DFT results

Cs2Fe3TiF12 (C2/m) | PBE+U | theoretical gap between occupied and unoccupied bands at the sampled k-points (may overestimate the band gap, reported as 0 below 0.1 eV): 1.24 eV
HgS (P63mc) | Stillinger-Weber (force field) | volume per atom: 25.1 Å³/atom [observed: HgS (F-43m): volume 25.05 Å³/atom (diffraction)]
Zr3Si5C8 (P-4, #81) | HSE06@PBE | theoretical min. direct gap: 1.152 eV
ordered Hf0.5Zr0.25Ti0.25S2 (P2/m, #10) | SevenNet-0+D3(BJ) (machine-learned potential) (remark: without LO-TO splitting) | highest-frequency Γ mode without LO–TO splitting: 338 cm^-1
La4Y2O9 (C2/m, #12), -2.25% biaxial strain in (001), no Poisson relaxation | r2SCAN meta-GGA | average nearest-neighbor distance: 2.303 Å | shortest La–X distance (X in the first shell): 2.308 Å | longest center-to-vertex distance in the La coordination polyhedron: 2.755 Å
GaAl3P3As (R3m), -1.2% uniaxial strain along [0001] | DFT-LDA | unit-cell edge length a: 3.886 Å | c lattice constant: 37.54 Å | mass per unit volume: 3.232 g cm⁻³ | average nearest-neighbor distance: 2.349 Å | shortest Al–X distance (X in the first shell): 2.338 Å | longest center-to-vertex distance in the Al coordination polyhedron: 2.423 Å
ordered ScGa0.5Al0.5O3 (Cm, #8) | optB88-vdW | electron effective mass: 0.61 mₑ
hexagonal close-packed metallic rhodium | DFT (PBE) (remark: without LO-TO splitting) | highest-frequency Γ mode without LO–TO splitting: 238 cm^-1
beta-Si3N4 (P63/m), started as P63 | vdW-DF | formation enthalpy: -1.15 eV per atom [observed: formation enthalpy -828 kJ/mol (powder, 298.15 K, fluorine combustion calorimetry)]
RuO2 (P42/mnm), -1.2% biaxial strain in the (001) plane | r2SCAN meta-GGA | near-Fermi-level density of states (DOS, window half-width ≈ 0.2 eV): 0.464 states/eV per atom
CdGeCS (Pmm2, #25), constrained to the ZnGeCS lattice | PET-MAD-S 1.6 (machine-learned potential) | minimum optical phonon frequency ω_min at the Γ point (imaginary modes negative): 86.94 cm^-1
BiPb2TaO6 (Pmm2, #25) | DFT (PBE) | harmonic average of the effective mass of holes over crystal directions: 1.280 mₑ
HfWO5 (Pmma, #51) | WC | formation enthalpy: -2.83 eV per atom
AgZn2Sn (F-43m) | MACE-MPA-0 (machine-learned potential) | formation enthalpy: 0.15 eV per atom
GaAl2B2N5 (R3m, #160), constrained to the InAl2B2N5 lattice | r2SCAN meta-GGA | harmonic average of the effective mass of holes over crystal directions: 0.649 mₑ
TiVP4O14 (P1), -1% biaxial strain in the (001) plane | DFT (PBE) | theoretical bandgap: 0.22 eV
BaMgOSe (Pm) | r2SCAN meta-GGA (remark: doubtful: it includes the strain energy of another functional's geometry) | formation enthalpy: -2.24 eV per atom
AlIn2Ga3As6 (Cm, #8), applied [001]–[010] shear of +1.2% | DFT (PBEsol) (remark: doubtful: the gap is so narrow that the bands may be crossed or inverted) | theoretical min. direct gap: 0.069 eV
La2NiZnSb4 (P-4m2, #115), -0.8% biaxial strain parallel to (110) | DFT (PBE) | volume per atom: 25.4 Å³/atom
ordered Hf0.5Ti0.5O2 (Pmmm, #47) | r2SCAN meta-GGA | unit-cell edge length a: 3.098 Å | lattice constant b: 6.649 Å | c lattice constant: 6.685 Å | mass per unit volume: 7.002 g cm⁻³ | average nearest-neighbor distance: 2.001 Å | shortest Hf–X distance (X in the first shell): 2.030 Å [observed: Hf0.5Ti0.5O2 (Pbcn): density 7.21 g/cm³]
Sb2Co2Al2O9 (Pbam, #55) | r2SCAN meta-GGA | largest local spin magnetic moment μ_spin: 0.000 μB
diamond cubic silicon | GFN1-xTB (tight binding) | Hill shear modulus: 47.10 GPa | E_Hill: 119.0 GPa | single-crystal elastic constant C11: 129.4 GPa | single-crystal elastic constant C12: 61.29 GPa | single-crystal elastic constant C44: 58.52 GPa [observed: shear modulus 64.1 GPa, Young's modulus 169 GPa (along cantilever length), C11 166 GPa (single crystal, 300 K), C12 63.94 GPa (diamond, single crystal), C44 79.62 GPa (cubic, single crystal, 298 K)]
Zn4S3O (P3m1, #156), +2% biaxial strain parallel to (0001) | DFT (PBEsol) | energy relative to the unstrained structure: 5.464 meV/atom | direction-averaged in-plane stress σip (positive for tension): 2.929 GPa
tungsten diselenide (WSe2), two-dimensional (2D) nanosheet | SevenNet-l3i5 (machine-learned potential) (remark: without LO-TO splitting) | highest-frequency Γ mode without LO–TO splitting: 293 cm^-1
Ti3N2O3 (Cmc21) | MACE-MPA-0 (machine-learned potential) | volume per atom: 11.9 Å³/atom
rock-salt indium(III) phosphide (Fm-3m, #225) | DFT (PBE) | bulk modulus K: 74 GPa [observed: bulk modulus 130 GPa (6-coordinate, high-pressure phase)]
ordered W0.75Mo0.25Te2 (Pm, #6) | PBE+D3(BJ) | formation enthalpy: -0.12 eV per atom
RuNiGeSi (Pm, #6) | MACE-MPA-0 (machine-learned potential) | volume per atom: 13.7 Å³/atom
PbSn3O4, two-dimensional (2D) nanosheet | DFT (PBEsol) (remark: doubtful) | ionization potential (IP): 4.68 eV
ordered Sn0.2Ge0.4Si0.4 (R3m, #160) | rSCAN | near-Fermi-level density of states (DOS, window half-width ≈ 0.2 eV): 0.028 states/eV per atom
Hf2ZrSe4Te2 (C2/m, #12), +1.5% biaxial strain parallel to (100) | PBE+D3(BJ) | energy relative to the unstrained structure: 2.482 meV/atom | direction-averaged in-plane stress σip (positive for tension): 1.083 GPa
anatase-type ZrO2 (I41/amd), -1% biaxial strain in the (001) plane | r2SCAN meta-GGA (remark: without LO-TO splitting) | highest-frequency Γ mode without LO–TO splitting: 642 cm^-1 [observed: unstrained ZrO2 (monoclinic, P21/c): highest zone-centre phonon 757 cm⁻¹ (highest Raman-active mode, Raman spectroscopy)]